Calculations on Gd3InS6 in Pnnm, No. 58 with r2SCAN meta-GGA yield a volume per atom of 21.9 Å³/atom. With r2SCAN meta-GGA, we obtain for TaPtSi in Pnma a volume per atom of 15.1 Å³/atom. With r2SCAN meta-GGA, we obtain for Gd2O5Re in I4/m, No. 87 a volume per atom of 13.6 Å³/atom. Experimentally, Gd2O5Re (P4/n) has a volume of 13.13 Å³/atom (diffraction). With r2SCAN+rVV10, we obtain for AuSbTe in P21/c a volume per atom of 29.2 Å³/atom.